First-principles data

compound; symmetry; system; method; remark; calculated band gap E_g [eV]; measured
Zn3InGaO6; R3m; -; LDA; -; 0.4; Zn3InGaO6 (amorphous): optical gap = 2.95 eV (298 K, nominal target composition, film Zn content differs, Tauc plot)
ordered GaP0.5As0.5; P3m1; -1% biaxial strain parallel to (10-10); GW (G0W0 from PBE); -; 1.5; unstrained GaP0.5As0.5 (alloy, F-43m): band gap = 2.0 eV (300 K)
TiSiC2; P-4m2; -; rVV10; -; 0.4; -
HgB2TiO6; R-3; biaxially strained by +1.5% in the (0001) plane, cell otherwise fixed; SCAN; -; 2.5; -
ordered Al0.25In0.75N; Cm; -; SCAN; -; 0.7; -
TeI2; P42/mnm; -; r2SCAN+D3(BJ); -; 0.9; -
lead ruthenium hafnium oxide (PbRu2HfO6); P4/mmm; -; HSE06; -; 0.0; -
AgCu2Al intermetallic; F-43m; under 6 GPa pressure; WC; -; 0.0; -
Y3ReB7; Cmcm; -2.4% biaxial strain in the (001) plane, other dimensions held; PBEsol; -; 0.0; -
Zn2As2O7; C2/m; -; HSE06@PBE; -; 3.6; -
HfZrO4; Pc; -; HSE06@PBE; -; 6.0; -
hafnium platinum selenide (HfPtSe4); P2/m; -; PBE+rVV10L; doubtful: the gap is so narrow that the bands may be crossed or inverted; 0.0; -
Cu3In intermetallic; Pm-3m; -; WC; -; 0.0; -
Ca2K2AsSb; P4mm; -; PBEsol; -; 1.5; -
2H-MoTe2; -; -; GW (G0W0 from PBE); -; 1.0; band gap = 0.96 eV (2H (alpha), 77 K, scanning tunneling spectroscopy)
ordered Ga0.5Al0.5N; P3m1; -; HSEsol+SOC; -; 4.1; -
Nb3ZrO8; Cmmm; +1.2% biaxial strain in the (010) plane; r²SCAN; -; 0.0; -
barium gallium arsenide (BaGa2As2); P21/c; -1.5% biaxial strain parallel to (010); HSE06@PBE; -; 1.7; -
Sn2Si7C; P1; -; PBEsol; doubtful: it relaxed to a cell whose proportions differ from the given one's by over 8%; 0.0; -
ordered WSe1.5Te0.5; -; two-dimensional (2D) nanosheet; PBE; -; 1.5; -
ordered VS0.5Te1.5; P-3m1; fixed Mo2STe3 cell; rev-vdW-DF2; -; 0.0; -
YbMg2SbBi; P3m1; -1.5% uniaxial strain along [0001]; HSE06; 4f levels left out; 1.0; -
AlInPSb; Pmm2; -; PBE0; -; 1.4; -
Al3P2As; P3m1; -; PBE0@PBE; -; 2.7; -
SnSi6C7; R3m; -; PBEsol; -; 0.5; -
yttrium scandium antimonide (YScSb4); Amm2; under 1 GPa pressure; PBE; -; 0.0; -
ordered AgCl0.6I0.4; Immm; -; HSE06@PBE; -; 1.9; -
Ga4Te2SeS; P3m1; -; LDA; -; 0.3; -
ordered NbAs0.25P0.75; C2; -; PBEsol+SOC; -; 0.0; -
zinc-blende BP; F-43m; -; HSE06; -; 2.1; band gap = 2.1 eV (zincblende, 300 K)
ordered WS0.5Se1.5; P3m1; ε = +1.5% along [1-100], all other strain components zero; r2SCAN+D3(BJ); -; 0.9; -
AlCu intermetallic; P4/nmm; fixed NiCu cell; optB88-vdW; -; 0.0; unstrained AlCu (C2/m): band gap = 0 eV (metallic, no gap)